Formula & Space group & Functional & Remark & Formation energy [eV/atom] & measured \\
\hline
tetragonal Hf2 N4 Nb1 Ti1 & I4̄m2 & r2SCAN meta-GGA & - & -1.70 & - \\
tetragonal C1 N2 Nb1 Ti2 & I4/mmm & PET-MAD-S 1.6 (machine-learned potential) & - & -1.51 & - \\
hexagonal N1 Na1 Sn1 & P6₃mc & PET-OMAD-S (machine-learned potential) & - & -0.17 & - \\
cubic ordered Cd₀.₇₅Hg₀.₂₅S & P4̄3m & PET-OMAD-S (machine-learned potential) & - & -0.52 & - \\
hexagonal As1 K1 Sn1 & P6₃mc & DFT-LDA & - & -0.42 & - \\
MoB2 & P63/mmc & DFT (PBE) & - & -0.35 & MoB2 (hexagonal, P6/mmm): formation enthalpy -96.3 kJ/mol, or -0.333 eV/atom (298 K) \\
Al4PAsSb2 & I-42m & PET-OMat-S+D3(BJ) (machine-learned potential) & - & -0.23 & - \\
rhombohedral Al1 C2 Nb1 & R3̄m & r2SCAN meta-GGA & - & -0.18 & - \\
cubic Ag7 Li1 & Fm3̄m & r2SCAN meta-GGA & - & -0.06 & - \\
cubic Laves phase CaPt₂ & - & r2SCAN meta-GGA & - & -1.03 & - \\
rhombohedral ordered GaP₀.₅As₀.₅ & R3̄m & r2SCAN meta-GGA & - & -0.04 & - \\
trigonal Nb1 Si1 Zr1 & P3m1 & r2SCAN meta-GGA & - & -0.21 & - \\
rock-salt LaSb & Fm-3m & r2SCAN meta-GGA & - & -1.54 & formation enthalpy -261.1 kJ/mol, or -1.353 eV/atom (300 K, direct-reaction isoperibol calorimetry) \\
MgCuO2 & R3m & revTPSS & doubtful: it includes the strain energy of another functional's geometry & -1.42 & - \\
cubic Ba2 Mg1 S6 W1 & Fm3̄m & DFT (PBEsol) & - & -1.30 & - \\
rhombohedral B1 In1 N1 P1 & R3m & DFT (PBEsol) & - & -0.23 & - \\
YScGa2N4 & P4mm & DFT-LDA & - & -1.19 & - \\
tetragonal Cd1 Ga1 In1 Te4 & I4̄ & DFT-LDA & - & -0.31 & - \\
orthorhombic Pd1 S3 Sr2 & Immm & r2SCAN meta-GGA & - & -1.70 & - \\
Hf2TaC3 & P-3m1 & DFT (PBE) & - & -0.93 & - \\
cubic Ag1 Cu1 Pt1 & F4̄3m & DFT (PBEsol) & - & 0.30 & - \\
rhombohedral Cl1 O3 Rb1 & R3m & WC & - & -0.80 & formation enthalpy -392.4 kJ/mol (298 K) \\
hexagonal Ag2 Au1 Sn1 & P6̄m2 & PET-OMat-S (machine-learned potential) & - & 0.04 & - \\
TaRe & P4/nmm & WC & doubtful: it includes the strain energy of another functional's geometry & -0.15 & - \\
trigonal C1 Hf1 N1 Ti1 & P3m1 & r2SCAN meta-GGA & - & -1.29 & - \\
SrMg2Bi2 & P-3m1 & PET-MAD-S 1.6 (machine-learned potential) & - & -0.77 & - \\
trigonal Ca1 Sb2 Zn2 & P3̄m1 & PET-OMAD-S (machine-learned potential) & - & -0.44 & - \\
Mg4TlAg3 & Im-3m & r2SCAN meta-GGA & - & -0.15 & - \\
cubic Ag3 Rh1 Sc4 & Im3̄m & DFT-LDA & - & -0.47 & - \\
B2 CoAl & Pm-3m & DFT (PBEsol) & - & -0.62 & formation enthalpy -108 kJ/mol (give or take 0.03, by calorimetry, though another measurement gave -0.694 eV) \\
cubic Ir3 Rh1 & Pm3̄m & PET-OMAD-S (machine-learned potential) & - & -0.01 & - \\
cubic Lu1 Ru2 Ti1 & Fm3̄m & DFT (PBEsol) & - & -0.49 & - \\